DFT results

formula  symmetry  system  method  remark  calculated band gap [eV]  measured
monoclinic Pr2Te4O11  C2/c, #15  geometry optimized with r2SCAN  PBE0  4f levels left out  5.40  -
cubic K2S  Fm-3m, #225  -  PBE0  -  4.00  -
cubic CoSe2  -  -  r2SCAN+D3  -  0.00  band gap = 0 eV (a metal, no gap)
rhombohedral AsI3  R-3, #148  structure relaxed with r2SCAN+rVV10  G0W0 from r2SCAN  -  3.11  band gap = 2.31 eV (90 K, indirect, optical absorption)
spinel Co3O4  -  -  AM05  -  0.11  -
monoclinic MoF5  C2/m, #12  -  vdW-DF2  -  0.44  -
monoclinic Cs3Nb2AsSe11  Cc, #9  structure relaxed with r2SCAN+rVV10  HSE06 with spin-orbit coupling  -  1.92  -
B1 LiCl  -  geometry optimized with r2SCAN  an optimally tuned hybrid  -  9.88  band gap = 9.33 eV
rhombohedral Bi2MnTe4  R-3m, #166  -  revTPSS  -  0.67  band gap = 0.17 eV (single crystal, 30 K, infrared interband onset)
rutile MnF2  P4_2/mnm, #136  -  B3LYP  -  4.90  band gap = 9.0 eV (rutile)
cubic SiP2O7  Pa-3, #205  -  optB86b-vdW  -  5.66  -
Mg3Al2Si3O12  Ia-3d  on the r2SCAN structure  evGW0  -  8.97  band gap = 8.7 eV (pyrope, 300 K, normal-incidence specular reflectance)
beta-Ag2MoO4  -  -  HSE  -  3.65  optical gap = 3.38 eV (the highest of five samples, the lowest being 3.30 eV, at an unstated temperature, by diffuse reflectance, on a powder)
δ-CsPbI3  -  structure relaxed with r2SCAN+rVV10  G0W0 from HSE06  -  4.08  -
monoclinic Rb2Zn3(SeO3)4  P2_1/c, #14  geometry optimized with r2SCAN  PBE0  -  6.40  -
2H-WSe2  -  structure relaxed with r2SCAN+rVV10  LC-ωPBE  -  5.43  band gap = 1.2 eV (indirect)